Simulation summary

When CdHg2Cu2Te5 [R3m] is calculated with SOGGA11, the volume per atom is 32 Å^3/atom.
We ran DFT-PBEsol on rhombohedral Al4N3As [R-3m, rhombohedral] and found that its volume per atom is 11 Å^3/atom.
We ran GFN1-xTB (tight binding) on TiNbSe4 [P2/m] (-1% biaxial strain in the (001) plane) (remark: doubtful: it relaxed to a cell whose proportions differ from the given one's by over 8%) and found that its volume per atom is 17 Å^3/atom.
When trigonal Ti2NbIr9 intermetallic [P-3m1, trigonal] is calculated with PET-OMAD-S (machine-learned potential), the volume per atom is 14 Å^3/atom.
Measurements on unstrained LaGaO3 (Pnma) find a volume of 11.78 Å³/atom (diffraction). When orthorhombic LaGaO3 [Pnma, orthorhombic] (+1.5% (001) biaxial strain) is calculated with CHGNet 0.3.0+D3(BJ) (machine-learned potential), the volume per atom is 12 Å^3/atom.
When monoclinic ordered AgBiSe0.5Te1.5 [C2/m, monoclinic] is calculated with HISS, the volume per atom is 29 Å^3/atom.
When La3RhAl3Sn2 [P-62m] is calculated with PET-OMat-S (machine-learned potential), the volume per atom is 25 Å^3/atom.
We ran r2SCAN+D3(BJ) on tetragonal SrIn2 intermetallic [P4/nmm, tetragonal] and found that its volume per atom is 31 Å^3/atom.
In experiments on ZnS (P63mc), the volume is 19.81 Å³/atom (diffraction). We ran DFT-r2SCAN on wurtzite ZnS [P63mc] and found that its volume per atom is 20 Å^3/atom.
When trigonal vanadium molybdenum aluminum carbide V3Mo3Al2C4 [P3m1, trigonal] is calculated with DFT-PBEsol, the volume per atom is 12 Å^3/atom.
We ran DFT (LDA) on orthorhombic LaScSe2O2 [Aea2, orthorhombic] and found that its volume per atom is 17 Å^3/atom.
We ran DFT-PBEsol on triclinic scandium oxide ScO2 [P-1, triclinic] and found that its volume per atom is 11 Å^3/atom.
We ran DFT-r2SCAN on Na2Li3InO4 [C2] and found that its volume per atom is 12 Å^3/atom.
When rhombohedral Lu2SbTe [R3m, rhombohedral] is calculated with rSCAN, the volume per atom is 28 Å^3/atom.
We ran PET-OMat-S (machine-learned potential) on tetragonal TiCoAgCu intermetallic [P4mm, tetragonal] (external pressure of 6 GPa) and found that its volume per atom is 14 Å^3/atom.
We ran rVV10 on monoclinic Ge2PtSe5S [Cm, monoclinic] and found that its volume per atom is 23 Å^3/atom.